First-principles data

compound  system  functional  remark  highest optical phonon frequency at Γ [cm-1]  experiment
InP  +0.75% uniaxial deformation along [001]  PBEsol  without LO-TO splitting  295  unstrained InP (zinc blende (B3), F-43m): highest zone-centre phonon = 306.9 cm⁻¹ (confocal micro-Raman)